Simulation summary

MACE-MPA-0 (machine-learned potential) gives ordered In0.5Ga0.5As [P3m1] (at the lattice parameters of InGaP2) a lowest optical phonon at the zone centre (negative if imaginary) of 28.66 cm⁻¹. DFT-PBEsol predicts that ThPt2Si2 [I4/mmm] (biaxial ε_∥ = -2.4%, (100) plane) has a lowest optical phonon at the zone centre (negative if imaginary) of 39.73 cm⁻¹. MACE-MPA-0 (machine-learned potential) gives Co2PtAl [Pmmm] (biaxial ε_∥ = +0.8%, (100) plane) an energy relative to the unstrained cell of 2.085 meV/atom and a mean in-plane stress, positive in tension of 3.239 GPa. PET-OMat-S (machine-learned potential) gives Fe5Ni3 [C2] a lowest optical phonon at the zone centre (negative if imaginary) of 81.76 cm⁻¹. DFT (LDA) predicts that Ge2C3 [R-3m] (remark: doubtful: it includes the strain energy of another functional's geometry) has a formation energy of 0.8 eV/atom. Measurements on SiO2 (P42/mnm) at ambient pressure find a volume of 7.75 Å³/atom (diffraction). non-SCC DFTB (tight binding) predicts that stishovite (SiO2) (P = 4 GPa) has a volume of 7 Å³/atom. DFT (LDA) predicts that Mn2GaB [Pmn21] (remark: doubtful: it includes the strain energy of another functional's geometry) has a formation energy of 0.0 eV/atom. PBE+D3 predicts that In3AlNAs3 [P3m1] has a volume of 24 Å³/atom.